DFT results

| compound | space group | case | theory | remark | result | measured |
|---|---|---|---|---|---|---|
| ordered Cd0.5Zn0.5Se0.5Te0.5 | #156 | - | PBE | - | unit-cell parameter a 4.362 Å; cell length c 7.149 Å; crystal density 5.419 g cm⁻³; average nearest-neighbor distance ⟨dNN⟩ 2.582 Å | - |
| Ti2Si2MoC5 | #160 | - | PBE | - | unit-cell parameter a 3.188 Å; cell length c 41.04 Å; crystal density 4.247 g cm⁻³; average nearest-neighbor distance ⟨dNN⟩ 1.952 Å; minimum first-shell distance around Si 1.880 Å; longest Si–neighbour distance in the first coordination sphere 1.944 Å | - |
| InGa5P3As3 | Pm | +3% uniaxial strain along [001] | PBEsol | - | unit-cell parameter a 5.524 Å; unit cell dimension b 3.963 Å; cell length c 12.32 Å; crystal density 4.810 g cm⁻³; average nearest-neighbor distance ⟨dNN⟩ 2.414 Å; minimum first-shell distance around Ga 2.375 Å | - |
| BaVO2S | #25 | under uniaxial strain of +1.5% in the [010] direction | PBEsol | - | unit-cell parameter a 3.725 Å; unit cell dimension b 4.560 Å; cell length c 4.996 Å; crystal density 4.938 g cm⁻³; average nearest-neighbor distance ⟨dNN⟩ 2.131 Å; minimum first-shell distance around S 2.360 Å | - |
| Na3SbSeS3 | #160 | under biaxial strain of -0.75% in the (0001) plane | r2SCAN | - | unit-cell parameter a 10.00 Å; cell length c 6.601 Å; crystal density 3.187 g cm⁻³; average nearest-neighbor distance ⟨dNN⟩ 2.577 Å; minimum first-shell distance around S 2.339 Å; longest S–neighbour distance in the first coordination sphere 2.339 Å | - |
| YFe6GaGe5 | #183 | - | PBE | - | unit-cell parameter a 5.092 Å; cell length c 8.145 Å | - |
| colquiriite-type LiCaCrF6 | - | - | PBE+U | - | unit-cell parameter a 5.182 Å; cell length c 9.895 Å | a = 5.095, c = 9.72 Å (LiCaAlF6 type) |
| PbBi6Te10 | #166 | under biaxial strain of -0.75% in the (0001) plane | PBE+D3(BJ) | - | unit-cell parameter a 4.369 Å; cell length c 102.6 Å; crystal density 8.040 g cm⁻³; average nearest-neighbor distance ⟨dNN⟩ 3.106 Å; minimum first-shell distance around Te 3.058 Å; longest Te–neighbour distance in the first coordination sphere 3.238 Å | unstrained PbBi6Te10 (R-3m): a = 4.403, c = 102.54 Å (diffraction) |
| Sc3CoC4 | #71 | under biaxial strain of +2% in the (001) plane | PBE | - | unit-cell parameter a 3.495 Å; unit cell dimension b 4.424 Å; cell length c 11.83 Å; crystal density 4.390 g cm⁻³; average nearest-neighbor distance ⟨dNN⟩ 1.878 Å; minimum first-shell distance around Co 2.081 Å | Sc3CoC4 (high-temperature orthorhombic, Immm): a = 3.395, b = 4.375, c = 11.997 Å (single crystal, 300 K, single-crystal X-ray diffraction, on the paper's own axes) |
| Cd2Mn2Nb2O9 | #165 | - | PBE+U | - | unit-cell parameter a 5.543 Å; cell length c 14.54 Å | - |
| ordered InP0.5As0.5 | #115 | under biaxial strain of +1% in the (110) plane | PBE | - | unit-cell parameter a 4.295 Å; cell length c 6.131 Å; crystal density 4.928 g cm⁻³; average nearest-neighbor distance ⟨dNN⟩ 2.623 Å; minimum first-shell distance around P 2.608 Å; longest P–neighbour distance in the first coordination sphere 2.608 Å | - |
| CeMg2Si2-type BaPd2As2 | - | - | PBEsol | - | unit-cell parameter a 4.342 Å; cell length c 5.609 Å; crystal density 7.854 g cm⁻³; average nearest-neighbor distance ⟨dNN⟩ 2.727 Å | a = 4.344, c = 5.754 Å (CeMg2Si2-type, primitive tetragonal, powder XRD) |
| Y2MnFeO6 | #187 | - | PBEsol | not the ground state | unit-cell parameter a 3.560 Å; cell length c 11.16 Å; crystal density 5.215 g cm⁻³; average nearest-neighbor distance ⟨dNN⟩ 1.971 Å; minimum first-shell distance around Fe 1.853 Å; longest Fe–neighbour distance in the first coordination sphere 2.055 Å | - |
| Ba2TmVO6 | #225 | - | PBE+U | - | unit-cell parameter a 8.276 Å | - |
| BaFe8Cd3 | #141 | - | PBE | - | unit-cell parameter a 11.12 Å; cell length c 6.720 Å | - |
| BaAl2ZrO6 | #155 | under 12 GPa | PBE | - | unit-cell parameter a 5.300 Å; cell length c 12.95 Å; crystal density 5.986 g cm⁻³; average nearest-neighbor distance ⟨dNN⟩ 1.978 Å; minimum first-shell distance around Ba 2.474 Å; longest Ba–neighbour distance in the first coordination sphere 2.827 Å | - |
| AgCuMn2Sb2 | #115 | under biaxial strain of -0.75% in the (001) plane | PBEsol | - | unit-cell parameter a 3.917 Å; cell length c 6.820 Å; crystal density 8.327 g cm⁻³; average nearest-neighbor distance ⟨dNN⟩ 2.687 Å; minimum first-shell distance around Ag 2.770 Å; longest Ag–neighbour distance in the first coordination sphere 2.918 Å | - |
| Mg3SnSe2Te2 | #47 | under uniaxial strain of +0.75% in the [001] direction | r2SCAN | - | unit-cell parameter a 4.092 Å; unit cell dimension b 5.980 Å; cell length c 8.314 Å; crystal density 4.935 g cm⁻³; average nearest-neighbor distance ⟨dNN⟩ 2.877 Å; minimum first-shell distance around Mg 2.805 Å | - |
| SnPb2S3 | #139 | under uniaxial strain of -1.5% in the [001] direction | PBE | - | unit-cell parameter a 4.223 Å; cell length c 17.61 Å; crystal density 6.656 g cm⁻³; average nearest-neighbor distance ⟨dNN⟩ 2.903 Å; minimum first-shell distance around S 2.880 Å; longest S–neighbour distance in the first coordination sphere 3.000 Å | - |
| ReTcB4 | #12 | under biaxial strain of +0.75% in the (001) plane | PBEsol | - | unit-cell parameter a 15.81 Å; unit cell dimension b 2.906 Å; cell length c 4.989 Å; crystal density 10.02 g cm⁻³; average nearest-neighbor distance ⟨dNN⟩ 1.952 Å; minimum first-shell distance around Re 2.230 Å | - |
| MoMn | #65 | under uniaxial strain of -0.5% in the [100] direction | PBEsol | - | unit-cell parameter a 3.055 Å; unit cell dimension b 4.238 Å; cell length c 4.077 Å; crystal density 9.493 g cm⁻³; average nearest-neighbor distance ⟨dNN⟩ 2.547 Å; minimum first-shell distance around Mn 2.547 Å | - |
| NiAs-type molybdenum mononitride | - | - | PBEsol | - | unit-cell parameter a 2.833 Å; cell length c 5.640 Å; crystal density 9.317 g cm⁻³; average nearest-neighbor distance ⟨dNN⟩ 2.159 Å; minimum first-shell distance around N 2.159 Å; longest N–neighbour distance in the first coordination sphere 2.159 Å | MoN (hexagonal): density 9.2 g/cm³ (298 K) |
| Ba2Ge | #62 | under uniaxial strain of -1% in the [100] direction | PBE | - | unit-cell parameter a 8.485 Å; unit cell dimension b 5.477 Å; cell length c 10.25 Å; crystal density 4.843 g cm⁻³; average nearest-neighbor distance ⟨dNN⟩ 3.365 Å; minimum first-shell distance around Ba 3.352 Å | Ba2Ge (Pnma): a = 8.38, b = 5.48, c = 10.04 Å (diffraction, on the paper's own axes) |
| Ca4SiIBr3 | #215 | - | LDA | - | unit-cell parameter a 6.799 Å; crystal density 2.932 g cm⁻³; average nearest-neighbor distance ⟨dNN⟩ 2.904 Å | - |